DFT results

Formula  Space group  Case  Functional  Result  experiment
Mg₂Zr₂Cd  I4/mmm, #139  in the Mg₂Zr₂Zn lattice  r²SCAN  mean distance to the nearest neighbour 3.012 Å; mean distance from the Cd site to its 12 nearest neighbours 3.080 Å  -
CuPbSeTe  Pmn21  -  r2SCAN+rVV10  formation energy -0.26 eV per atom  -
GaAl₃AsP₃  P3m1, #156  -  HSE06  computed smallest direct gap 2.322 eV  -
uzonite (tetraarsenic pentasulfide)  -  at 4 gigapascals  PET-MAD-S 1.6+D3(BJ) (machine-learned potential)  volume 21.4 Å³ per atom  As4S5 (P21/m) at ambient pressure: volume = 25.16 Å³/atom (diffraction)